Computed values

formula	symmetry	case	theory	remark	volume [Å³ per atom]	expt.
Ag5F3I2	Immm	at 4.5 GPa	PBE+D3(BJ)	-	18.0	-
potassium tetraoxotechnetate(VII) (KTcO$_4$)	I4$_1$/a	at 3 gigapascals	r²SCAN	-	15.4	KTcO4 (I41/a) at ambient pressure: volume 16.99 Å³/atom (diffraction)
cubic cobalt monogermanide	-	at 5 gigapascals	LDA	-	11.3	-
ZrVIrSi2	I-4m2	-	SevenNet-0 (machine-learned potential)	-	15.5	-
SnPb$_2$GeF$_8$	P4mm	-	r2SCAN+rVV10	-	15.0	-
vacancy-ordered double perovskite cesium hexachlorotungstate(IV)	Fm$\bar{3}$m	-	PET-OMAD-S (machine-learned potential)	-	28.8	volume 29.87 Å³/atom (293 K, diffraction)
NiPtSi$_2$	Pmc2$_1$	at 5 gigapascals	optB86b-vdW	-	13.3	-
inverse spinel magnesium orthostannate	Imma	-	GGA-PBE	-	12.0	-
ordered In$_{0.5}$Ga$_{0.5}$N	P3m1	-3% axial strain in the [1$\bar{1}$00] direction	MACE-MPA-0 (machine-learned potential)	-	13.6	-
TiAl	P4/nmm	-	GGA-PBEsol	-	16.1	-
Nb2B	I4/mcm	-	PET-OMat-S (machine-learned potential)	-	13.9	-
PbZrSr$_2$O$_6$	P4mm	-	GGA-PBE	-	15.3	-
NaYF4	R-3m	+1% uniaxial strain along [0001]	rVV10	-	14.1	-
ZnSnMg$_4$O$_6$	P2/m	at 6 gigapascals	SevenNet-l3i5 (machine-learned potential)	-	10.5	-
zinc tin nitride (ZnSnN$_2$)	P$\bar{6}$m2	+1% axial strain in the [1$\bar{1}$00] direction	GGA-PBEsol	-	12.8	-
InBP$_2$	R3m	at 4.5 gigapascals	AM05	-	17.2	-
In2Al2GaAs5	C2	-	GGA-PBE	-	26.2	-
Ta$_3$HfSi$_4$	Pmmn	-	GGA-PBEsol	-	15.8	-
NaCl-type stannous selenide	-	biaxial ε$_∥$ = -2.4%, (110) plane	rSCAN	-	26.3	unstrained SnSe (Fm-3m): volume 27.27 Å³/atom (diffraction)
AlBNP	Pmm2	-	PET-OMat-S (machine-learned potential)	doubtful: it relaxed to a cell whose proportions differ from the given one's by over 8%	11.4	-
ordered Ta$_{0.5}$Nb$_{0.5}$N	Imm2	Imm2 site ordering, fraction of unlike pairs = 58%	GGA-PBE	-	10.9	-
ordered Si$_{2.5}$Ge$_{0.5}$C$_2$	R3m	-	GGA-PBEsol	-	12.0	-
InGaS2	P-6m2	-	PBEsol+D3(BJ)-ATM	-	22.6	-
beta-Si3N4	P63/m	+0.8% biaxial strain in the (0001) plane	PBE+D3	-	10.7	unstrained Si3N4 (P63/m): volume 10.39 Å³/atom (200 K, diffraction)